Calculated properties

formula & space group & case & method & remark & result & lab value \\
\hline
trigonal N2 Ti1 W1 & P3m1 & - & LAK & - & density of states within about 0.2 eV of the Fermi level 0.152 states/eV per atom; mean Fermi velocity 3.176 10⁵ m/s & - \\
hcp La & P6$_{3}$/mmc & started as hcp & PBEsol & - & density of states within about 0.2 eV of the Fermi level 1.824 states/eV per atom; mean Fermi velocity 3.588 10⁵ m/s; energy relative to the bcc structure -106.2 meV/atom & - \\
monoclinic Cu3 Ni3 Sn2 & Pm & -1% uniaxial strain along [001] & PBE & - & density of states within about 0.2 eV of the Fermi level 0.514 states/eV per atom; energy relative to the unstrained cell 0.599 meV/atom; uniaxial stress, positive in tension -1.391 GPa & - \\
orthorhombic Al4 Co1 Ir2 Pt1 & Cmmm & - & r2SCAN+rVV10 & - & density of states within about 0.2 eV of the Fermi level 0.211 states/eV per atom; spin polarisation near the Fermi level 41.58 %; largest spin moment on one atom 1.243 μB & - \\
tetragonal C2 Ge1 Sn3 & I$\bar{4}$m2 & -2% uniaxial strain along [110] & PBE & - & density of states within about 0.2 eV of the Fermi level 0.133 states/eV per atom; energy relative to the unstrained cell 2.448 meV/atom; uniaxial stress, positive in tension -1.739 GPa & - \\
cubic Hf3 N4 Zr1 & Pm$\bar{3}$m & - & LAK & - & density of states within about 0.2 eV of the Fermi level 0.311 states/eV per atom & - \\
Sc3LaB & Pm-3m & - & LDA & - & density of states within about 0.2 eV of the Fermi level 1.397 states/eV per atom; shear modulus (Hill average) 27.49 GPa; Young's modulus (Hill average) 72.71 GPa; elastic constant C11 133.5 GPa; elastic constant C12 35.57 GPa; elastic constant C44 18.30 GPa & - \\
1T-TiTe$_{2}$ & - & on the lattice of ZrTe2 & PBE+D3(BJ) & - & density of states within about 0.2 eV of the Fermi level 0.486 states/eV per atom; mean Fermi velocity 3.602 10⁵ m/s & - \\
cubic Fe1 Pt1 & Pm$\bar{3}$m & - & PBE & not the ground state & density of states within about 0.2 eV of the Fermi level 1.384 states/eV per atom; mean Fermi velocity 3.190 10⁵ m/s; spin polarisation near the Fermi level -79.36 %; largest spin moment on one atom 2.997 μB & Fe1 Pt1 (P4/mmm): ordered moment = 2.8 μB (for Fe) \\
trigonal Ge4 Ru3 Si1 & P3m1 & -1.5% biaxial strain in the (0001) plane & PBE+SOC & - & density of states within about 0.2 eV of the Fermi level 0.726 states/eV per atom & - \\
NaTl-type LiCd & Fd-3m & - & PBEsol & - & density of states within about 0.2 eV of the Fermi level 0.323 states/eV per atom; mean Fermi velocity 10.42 10⁵ m/s; Drude plasma energy (mean over directions) 7.369 eV; resistivity times mean free path, ρλ (mean over directions) 9.937 10⁻¹⁶ Ω m² & - \\
orthorhombic Si2 Ti1 Zr1 & Pmn2$_{1}$ & -0.5% biaxial strain in the (001) plane & RPBE & - & density of states within about 0.2 eV of the Fermi level 0.297 states/eV per atom & - \\
NiAs-type MoN & P63/mmc & -0.75% biaxial strain in the (11-20) plane & LDA & - & density of states within about 0.2 eV of the Fermi level 0.464 states/eV per atom; mean Fermi velocity 6.958 10⁵ m/s & - \\
Sn2PbSi & P3m1 & - & PBE & - & density of states within about 0.2 eV of the Fermi level 0.233 states/eV per atom; mean Fermi velocity 4.207 10⁵ m/s & - \\
alpha-MoB$_{2}$ & - & - & LDA+SOC & - & density of states within about 0.2 eV of the Fermi level 0.495 states/eV per atom; mean Fermi velocity 6.409 10⁵ m/s & - \\
rhombohedral Ge1 Hg1 Mg2 O4 & R3m & - & AM05 & - & density of states within about 0.2 eV of the Fermi level 0.192 states/eV per atom & - \\
Cs2PbSiO4 & P-3m1 & - & LDA & - & density of states within about 0.2 eV of the Fermi level 0.523 states/eV per atom & - \\
YTe3 & - & sheet & LDA+SOC & - & density of states within about 0.2 eV of the Fermi level 0.290 states/eV per atom & - \\
ThCr2Si2-type BaFe$_{2}$As$_{2}$ & - & +1.6% uniaxial strain along [001], other dimensions held & r2SCAN+SOC & - & density of states within about 0.2 eV of the Fermi level 0.606 states/eV per atom & - \\
monoclinic C2 Si3 & Cm & -3.6% uniaxial strain along [100], other dimensions held & PBEsol & - & density of states within about 0.2 eV of the Fermi level 0.117 states/eV per atom; energy relative to the unstrained cell 18.32 meV/atom; uniaxial stress, positive in tension -14.20 GPa & - \\
hexagonal Ag2 Al3 Cu3 & P$\bar{6}$m2 & - & PBE & - & density of states within about 0.2 eV of the Fermi level 0.259 states/eV per atom & - \\
PdPTe & Cm & -1% uniaxial strain along [100] & LDA & - & density of states within about 0.2 eV of the Fermi level 0.436 states/eV per atom; mean Fermi velocity 7.461 10⁵ m/s; energy relative to the unstrained cell 0.397 meV/atom; uniaxial stress, positive in tension -0.584 GPa & - \\
hexagonal Mo1 S4 Zr1 & P$\bar{6}$m2 & - & revTPSS & doubtful & density of states within about 0.2 eV of the Fermi level 0.182 states/eV per atom & - \\
L12 AuPd$_{3}$ & - & - & r2SCAN & - & density of states within about 0.2 eV of the Fermi level 1.158 states/eV per atom; mean Fermi velocity 3.079 10⁵ m/s & - \\